Simulation summary

monoclinic Ni3Mo2O8(TeO3) (space group C2/m, monoclinic) was studied in r²SCAN (remark: without LO-TO splitting), where its top optical phonon equals 944 cm⁻¹.
orthorhombic SrCaCuO3 (space group Imm2, orthorhombic) was studied in r²SCAN+U (remark: without LO-TO splitting), where its top optical phonon equals 591 cm⁻¹.
Within r²SCAN, KNaMg2Si4O10F2 (space group C2/m) (remark: without LO-TO splitting) is found to have a top optical phonon of 1148 cm⁻¹.
Within r²SCAN, diopside (CaMgSi2O6) (remark: without LO-TO splitting) is found to have a top optical phonon of 1069 cm⁻¹. Experiment gives it a highest zone-centre phonon of 1074 cm⁻¹ (powder, FTIR absorption peak).
1:2 ordered perovskite Ba3MgNb2O9 was studied in r²SCANh (remark: without LO-TO splitting), where its top optical phonon equals 802 cm⁻¹. Measurements on Ba3MgNb2O9 (P-3m1) find a highest zone-centre phonon of 789 cm⁻¹ (Raman spectroscopy).
perovskite GdGaO3 was studied in r²SCAN (remark: without LO-TO splitting), where its top optical phonon equals 672 cm⁻¹.
orthorhombic Ca2MnTiO5 (space group Ima2, orthorhombic) was studied in r²SCAN+U (remark: without LO-TO splitting), where its top optical phonon equals 807 cm⁻¹.
Within r²SCAN, triclinic Gd3Y13O24 (space group P1, triclinic) (remark: without LO-TO splitting) is found to have a top optical phonon of 587 cm⁻¹.
Within r²SCANh, monoclinic SbB3O6 (space group C2, monoclinic) (remark: without LO-TO splitting) is found to have a top optical phonon of 1497 cm⁻¹.
calcite LuBO3 (space group R-3c, rhombohedral) was studied in HSE06 (remark: without LO-TO splitting), where its top optical phonon equals 1269 cm⁻¹.
Within PBE0, rhombohedral Ag7Zr6F31 (space group R-3, rhombohedral) (remark: without LO-TO splitting) is found to have a top optical phonon of 577 cm⁻¹.
ilmenite-type ZnTiO3 (space group R-3) was studied in r²SCANh (remark: without LO-TO splitting), where its top optical phonon equals 720 cm⁻¹.
RaSr3Zr4O12 (space group P4/mmm) was studied in r²SCANh (remark: without LO-TO splitting), where its top optical phonon equals 801 cm⁻¹.
Within r²SCAN, MgAl2O4 spinel (remark: without LO-TO splitting) is found to have a top optical phonon of 772 cm⁻¹. When MgAl2O4 (Fd-3m) is measured, the highest zone-centre phonon is 782 cm⁻¹ (cubic spinel, single crystal, Raman spectroscopy).
rhombohedral AlSb(BO3)2 (space group R-3, rhombohedral) was studied in r²SCAN (remark: without LO-TO splitting), where its top optical phonon equals 1260 cm⁻¹.
clinopyroxene SrMnGe2O6 was studied in r²SCAN+U (remark: without LO-TO splitting), where its top optical phonon equals 825 cm⁻¹.
α-Al2O3 was studied in r²SCAN (remark: without LO-TO splitting), where its top optical phonon equals 758 cm⁻¹. Experimentally, it has a highest zone-centre phonon of 751 cm⁻¹ (corundum, ceramic, Raman backscattering).
Within PBE0, Sc2MoO6 (space group P321) (remark: without LO-TO splitting) is found to have a top optical phonon of 845 cm⁻¹.
cubic Na3SbSe4 was studied in HSEsol (remark: without LO-TO splitting), where its top optical phonon equals 264 cm⁻¹.
Within r²SCAN, tetragonal Ba5Bi2O2 (space group P4/mmm, tetragonal) (remark: without LO-TO splitting) is found to have a top optical phonon of 351 cm⁻¹.
Ba2SbCl (space group R-3m) was studied in HSEsol (remark: without LO-TO splitting), where its top optical phonon equals 125 cm⁻¹.
Within r²SCAN+U, orthorhombic BaPr3Ni2O8 (space group Amm2, orthorhombic) (remark: without LO-TO splitting) is found to have a top optical phonon of 667 cm⁻¹.
Within r²SCAN, orthorhombic CaInO(BO3) (space group Pnma, orthorhombic) (remark: without LO-TO splitting) is found to have a top optical phonon of 1366 cm⁻¹.
Within r²SCAN+U, alpha-KGdW2O8 (remark: without LO-TO splitting) is found to have a top optical phonon of 937 cm⁻¹.
Within PBE0, K2Ga4O7 (space group C2221) (remark: without LO-TO splitting) is found to have a top optical phonon of 871 cm⁻¹.
Sc2V3O8 (space group C2/m) was studied in r²SCAN (remark: without LO-TO splitting), where its top optical phonon equals 708 cm⁻¹.
Within r²SCAN, orthorhombic MgCd2Se3 (space group Imm2, orthorhombic) (remark: without LO-TO splitting) is found to have a top optical phonon of 281 cm⁻¹.
Within r²SCAN+U, FeVSbO6 (space group P42nm) (remark: without LO-TO splitting) is found to have a top optical phonon of 785 cm⁻¹.
Within HSE06, LiNbO3-type LiTaO3 (remark: without LO-TO splitting) is found to have a top optical phonon of 933 cm⁻¹.
Within HSE06, orthorhombic ScInS3 (space group Cmc21, orthorhombic) (remark: without LO-TO splitting) is found to have a top optical phonon of 371 cm⁻¹.
TaBO4 (space group I41/amd) was studied in r²SCAN+rVV10 (remark: without LO-TO splitting), where its top optical phonon equals 1011 cm⁻¹.
mullite-type Bi2Ga4O9 was studied in r²SCANh (remark: without LO-TO splitting), where its top optical phonon equals 878 cm⁻¹. Experimentally, it has a highest zone-centre phonon of 851 cm⁻¹ (powder, FTIR absorption peak).